Simulation summary

Formula & Symmetry & System & Theory & Remark & Result & lab value \\
\hline
Ba3Sr3Pb2O2 & P-4m2 & - & r2SCAN & doubtful: it includes the strain energy of another functional's geometry & formation energy -1.59 eV atom⁻¹ & - \\
AsP3Nb4O16 & P1 & - & PBEsol & - & E$_{mix}$ (ref. AsNbO$_4$ and PNbO$_4$, both Pna21) -3.074 meV/atom & - \\
CuPt-ordered Ga2AsSb & R3m & (11-20) surface, 4.2 Å film & PBE & - & CBM depth below vacuum 3.53 eV & - \\
orthorhombic NiSi(001) surface & Pnma & 5.6 Å thick & PBE & - & avg. NN distance r$_{NN}$ 2.249 Å; film thickness (nucleus to nucleus) 4.006 Å; minimum interatomic distance 2.224 Å & - \\
Cd$_4$As$_2$S & P3m1 & - & PBE & - & DOS within ~0.2 eV of E$_F$ 0.078 states/eV per atom & - \\
RbNaHI(110) surface & P4mm & 12.3 Å thick & HSE06@PBE & - & computed direct gap E$_g$,dir 4.217 eV & - \\
CsRbCd2F6 & Fm-3m & - & PET-MAD-S 1.6 (machine-learned potential) & - & Θ$_D$ (elastic) 290.0 K & - \\
Ta$_2$Nb$_2$TiC$_5$ & Cm & neutral vacancy on the niobium sublattice ($\mathrm{V_{Nb}}$) (site 2 of 2), supercell size: 30 atoms, reference: pure elements & PET-OMat-S (machine-learned potential) & - & energy of formation 4.21 eV & - \\
Hf$_2$Zr$_2$C$_3$N & R$\bar{3}$m & - & r2SCAN & - & DOS within ~0.4 eV of E$_F$ 0.132 states/eV per atom & - \\
zinc blende CdSe(110) surface & - & 8.8 Å thick & PBE+D3(BJ) & - & computed direct gap E$_g$,dir 1.348 eV & bulk CdSe (sphalerite, F-43m): band gap 1.7 eV (300 K, direct) \\
PtNiSi & P3m1 & (11-20) surface, 7.8 Å film & RPBE & - & electron work function 4.66 eV & - \\
IrCoGeSi(100) surface & P2$_1$ & 14.1 Å thick & r2SCAN & - & electron work function 4.64 eV & - \\
IrCoSi4 & P4/mmm & - & PBE & - & atomic volume 14.2 A^3/atom & - \\
FePdNi & Imm2 & - & EAM (force field) & without LO-TO splitting & highest Γ-point phonon frequency 238 1/cm & - \\
PbSiCSn & Pmm2 & sheet, 1 layer & vdW-DF-cx & doubtful & electron work function 4.29 eV & - \\
InGa$_2$AlP$_3$As & Cm & - & PBE & - & formation energy -0.38 eV atom⁻¹ & - \\
CdO & F-43m & Y substituting for Cd, 12.5% Y & PBEsol & - & cell parameter a 5.092 Å; ⟨d$_{NN}$⟩ (dopant site, 4-fold coordination) 2.148 Å; volume change per atom 1.499 % & - \\
cubic ZnSe(110) surface & - & 10.0 Å thick & LDA & - & VBM depth below vacuum 5.87 eV & ionisation energy 6.82 eV ((110) face) \\
BaCd3O4 & Pm-3m & - & PBE & - & formation energy -1.21 eV atom⁻¹ & - \\
W$_2$MoSi$_6$ & C2/m & - & r2SCAN+SOC & - & DOS within ~0.4 eV of E$_F$ 0.098 states/eV per atom & - \\
TiPdSi$_2$(100) surface & Pmn2$_1$ & 5.9 Å thick & PBE & - & electron work function 4.58 eV & - \\
YScInN3 & Imm2 & Al substituting for In, 1 in 5 & PBE & - & cell parameter a 3.324 Å; length of lattice vector b 4.695 Å; unit cell dimension c 9.929 Å; ⟨d$_{NN}$⟩ (dopant site, 6-fold coordination) 2.294 Å; volume change per atom -1.486 % & - \\
ordered InP$_{0.5}$Sb$_{0.5}$(11$\bar{2}$0) surface & P3m1 & 6.7 Å thick & PBE+D3 & - & CBM depth below vacuum 4.26 eV & - \\
CdI$_2$ & R$\bar{3}$m & free-standing 2D crystal, 3-layer slab & PBE+D3(BJ) & - & avg. NN distance r$_{NN}$ 3.002 Å; thickness excluding van der Waals radii 17.21 Å; mean spacing of neighbouring layers 6.864 Å & - \\
TaMo & Cmmm & scandium-on-tantalum substitution ($\mathrm{Sc_{Ta}}$), substituted fraction x = 1/16 & PBEsol & - & cell parameter a 3.202 Å; length of lattice vector b 4.627 Å; unit cell dimension c 4.431 Å; ⟨d$_{NN}$⟩ (dopant site, 8-fold coordination) 2.800 Å; volume change per atom 0.347 % & - \\
PbSn$_3$O$_4$ & Amm2 & free-standing 2D crystal, 1-layer & LDA & doubtful & VBM depth below vacuum 5.32 eV & - \\
Si$_2$CGe & R3m & neutral lithium interstitial ($\mathrm{Li_{i}}$), 32-atom simulation cell & GFN1-xTB (tight binding) & - & DOS within ~0.4 eV of E$_F$ 0.132 states/eV per atom & - \\
TaSi$_4$C$_5$ & P3m1 & nitrogen-on-carbon substitution ($\mathrm{N_{C}}$) (site 3 of 5), substituted fraction x = 1/20 & r2SCAN & - & cell parameter a 3.122 Å; unit cell dimension c 13.12 Å; ⟨d$_{NN}$⟩ (dopant site, 4-fold coordination) 1.975 Å; volume change per atom -0.582 % & - \\
BaPbTi$_2$O$_6$ & I4mm & fluorine-on-oxygen substitution ($\mathrm{F_{O}}$) (next to 1 Ti), substituted fraction x = 1/18 & SevenNet-0 (machine-learned potential) & - & ΔE$_{sub}$ -0.36 eV & - \\
alpha-Ta(110) surface & - & 16.3 Å thick & PBE & - & DOS within ~0.2 eV of E$_F$ 1.318 states/eV per atom & - \\
Ti$_2$CTe$_2$ & I4/mmm & arsenic-on-tellurium substitution ($\mathrm{As_{Te}}$), substituted fraction x = 1/10 & LDA & doubtful: it includes the strain energy of another functional's geometry & ΔE$_{sub}$ 0.52 eV & - \\
Ga$_2$AlSbAs$_2$ & Cm & germanium-on-arsenic substitution ($\mathrm{Ge_{As}}$) (next to 1 Al and 3 Ga), 8.33% Ge-doped & r2SCAN & - & cell parameter a 13.67 Å; length of lattice vector b 4.100 Å; unit cell dimension c 5.871 Å; ⟨d$_{NN}$⟩ (dopant site, 4-fold coordination) 2.433 Å; volume change per atom 0.052 % & - \\